First-principles data

Crystal & Symmetry & System & Method & Remark & Result & observed \\
\hline
Cu$_{9}$In$_{4}$ & P$\bar{4}$3m, no. 215 & dilute Si impurity & r2SCAN & it replaces In & heat of solution at saturation 0.17 eV; change of volume -7.3 Å³ per solute atom & - \\
Cd$_{2}$GeSiP$_{4}$ & I$\bar{4}$, no. 82 & Si monovacancy & r²SCAN with HSE06 band edges & - & transition level above valence band (+2/+1) 0.30 eV; transition level below conduction band (+2/+1) 1.78 eV; transition level above valence band (+1/0) 0.43 eV; transition level below conduction band (+1/0) 1.65 eV; transition level above valence band (0/-1) 1.57 eV; transition level below conduction band (0/-1) 0.51 eV & - \\
BaBiBS$_{4}$ & C2/m, no. 12 & substitutional K on the Ba site, Δμ at the growth limit of lowest defect ΔH$_{f}$ & r²SCAN with HSE06 band edges & further charges may be stable & formation energy with Fermi level at valence band top (charge -1) 1.29 eV & - \\
CuAlCOCl$_{4}$ & P$\bar{1}$, no. 2 & (011) slab, top layer O (out of OCl), then C, Cl (out of OCl) and Cu & r²SCAN+rVV10 & - & outer atoms move out from slab middle (O) 0.04 Å & - \\
Ag$_{2}$InGaO$_{4}$ & P$\bar{3}$m1, no. 164 & (11$\bar{2}$0) slab, top layer Ag$_{2}$InGaO$_{4}$, then Ag$_{2}$InGaO$_{4}$, from the bulk band edges & HSE06 & - & ionization potential 5.8 eV & - \\
CaNiGe$_{2}$ & Cmcm, no. 63 & neutral Ge monovacancy, Wyckoff position 4c at (0, 0.75, 0.25), Ge-rich limit & r2SCAN & - & unrelaxed formation energy 1.70 eV; change of net moment 0.0 μB & - \\
CaMgGeO$_{4}$ & Pnma, no. 62 & neutral O monovacancy, Wyckoff position 4c at (0.42, 0.25, 0.27), O-rich limit & r2SCAN & - & unrelaxed formation energy 4.77 eV; change of net moment 0.0 μB & - \\
orthorhombic ZnGeN2 & Pna21 & (100) surface, ending in ZnGeN2 over ZnGeN2 & r2SCAN & - & filled surface states above valence top 0.58 eV; empty surface states below conduction bottom 0.30 eV; tensile surface stress averaged over directions -1.2 N/m & - \\
LiYSiO$_{4}$ & P2$_{1}$/c, no. 14 & (011) slab, top layer Li, then O, from the bulk band edges & HSE06 & - & electron affinity -0.1 eV & - \\
MgZn$_{3}$Se$_{4}$ & P$\bar{4}$3m, no. 215 & Mg monovacancy & r²SCAN with HSE06 band edges & further charges may be stable & zero phonon line (electron capture at charge -1) 1.36 eV; relaxation energy (electron capture at charge -1) 0.54 eV; mean phonon energy (electron capture at charge -1) 18 meV; lower bound on the Huang Rhys factor (electron capture at charge -1) 30.2; classical barrier to nonradiative capture (electron capture at charge -1) 0.32 eV; emission peak if radiative (electron capture at charge -1) 0.83 eV & - \\
rock-salt RbF & - & neutral F monovacancy, q = 0, unpaired electrons: 1 & HSE06 & not checked against measurements & formation energy (against half a free F2 molecule) 6.29 eV & - \\
Ca$_{4}$Al$_{2}$Si$_{2}$O$_{11}$ & C2, no. 5 & Ca monovacancy, site 2a: 0 0 0 & r²SCAN with HSE06 band edges & further charges may be stable & unpaired electrons (charge -1) 1; unpaired electrons (charge -2) 0.00 & - \\
La$_{2}$O$_{2}$Se & P$\bar{3}$m1, no. 164 & substitutional F on the O site, Δμ at the growth limit of lowest defect ΔH$_{f}$ & r²SCAN with HSE06 band edges & - & formation energy with Fermi level in mid gap -0.83 eV & - \\
Mg$_{3}$Sn$_{2}$O$_{7}$ & Cmc2$_{1}$, no. 36 & (100) slab, top layer O, then Mg, from the bulk band edges & HSE06 & - & electron affinity 3.5 eV & - \\
InAlAs$_{2}$ & R3m, no. 160 & antisite As on the In sublattice & r²SCAN+rVV10 with HSE06 band edges & - & unpaired electrons (charge +2) 0.00; unpaired electrons (charge +1) 1; unpaired electrons (charge 0) 0.00 & - \\
ullmannite-type IrSbSe & P213 & (110) surface, ending in Se over Ir2SbSe & r2SCAN & - & surface energy 1.5 J/m² & - \\
K$_{2}$AgAs$_{3}$Se$_{6}$ & P2$_{1}$/c, no. 14 & substitutional N on the Se site, crystallographic site 4e at (0.22, 0.09, 0.92), synthesis conditions most favoring the defect & r²SCAN+rVV10 with HSE06 band edges & - & formation energy with Fermi level at valence band top (charge +1) 3.15 eV; formation energy with Fermi level at valence band top (charge 0) 2.81 eV; formation energy with Fermi level at valence band top (charge -1) 3.42 eV & - \\
beta-Ga2O3 & C2/m & Al on Ga's site next to C on O's site & HSE06 & shallow levels aren't counted & lowest stable charge -2 e & - \\
Sr$_{2}$PO$_{3}$N & Pnma, no. 62 & substitutional F on the O site, Wyckoff position 4c at (0.5, 0.25, 0.57) & HSE06 & - & transition level above valence band (+1/-1) 3.16 eV; transition level below conduction band (+1/-1) 2.09 eV & - \\
BaAuSF & Cmme & Eu on Ba's site & DD-RSH-CAM & - & transition level above valence band (+1/0) 0.59 eV; transition level below conduction band (+1/0) 2.56 eV & - \\
BiIn$_{3}$S$_{4}$ & Cc, no. 9 & substitutional Er on the In site, lattice site 4a (0.28 0.08 0.63), growth environment most favourable for its incorporation & r²SCAN+rVV10 with HSE06 band edges & further charges may be stable & formation energy with Fermi level at valence band top (charge 0) 0.55 eV & - \\
zinc-blende GaAs & - & substitutional Hf on the Ga site & r²SCAN with HSE06 band edges & - & unpaired electrons (charge +1) 0.00; unpaired electrons (charge 0) 1 & - \\
triclinic CaSi$_{2}$O$_{5}$ & - & - & r2SCAN & - & energy of formation -3.1 eV per atom & formation enthalpy = -2483 kJ/mol (by high-temperature oxide melt calorimetry) \\
CrNbB$_{3}$ & Cmcm, no. 63 & statistically disordered mixed crystal & r2SCAN & - & energy of formation -0.5 eV per atom & - \\
Li$_{2}$Y$_{5}$In$_{9}$ & P4/nmm, no. 129 & interchange of one In atom and one Li atom, charge: 0 & r2SCAN & - & energy to exchange two nearby atoms 0.93 eV & - \\
tetragonal scheelite BiVO$_{4}$ & - & substitutional N on the O site & HSE06 & - & transition level above valence band (+3/+2) 1.18 eV; transition level below conduction band (+3/+2) 2.11 eV & - \\
Sr$_{2}$ScIrO$_{6}$ & C2/m, no. 12 & (001) slab, top layer a half layer of Sc, then O & r2SCAN & - & outer atoms move out from slab middle (Sc) -0.25 Å & - \\
ZrSe2S & P21/m & (10-1) surface, ending in S over 2 Se, from the bulk band edges & r²SCAN+rVV10 & - & ionization potential 5.6 eV & - \\
2H-MoS$_{2}$ & P6$_{3}$/mmc, no. 194 & vacancy–F complex (V$_{\mathrm{S}}$–F$_{\mathrm{S}}$) & HSE06 & F_S–v_S(+1) has its parts in two layers & binding energy (positive if they attract) (F_S(+1) + v_S(0) → F_S–v_S(+1)) 0.01 eV & - \\
LaCuMgSe3 & P21/m & (101) surface, ending in Se over Mg, from the bulk band edges & r2SCAN & - & ionization potential 5.1 eV & - \\
K$_{3}$BAs$_{2}$ & C2/c, no. 15 & K interstitial, Δμ at the growth limit of lowest defect ΔH$_{f}$ & r²SCAN+rVV10 with HSE06 band edges & - & formation energy with Fermi level in mid gap 0.79 eV & - \\
C12H8Cl2FeN4 & P21/c & (001) surface, ending in half a plane of H over half a plane of H, C, CH, C, Cl, N, H, N, C, C, FeC2, C, C, N, H, N, Cl, C, CH, C, 2 H, 2 H and C, from the bulk band edges & HSE06 & - & electron affinity 2.8 eV & - \\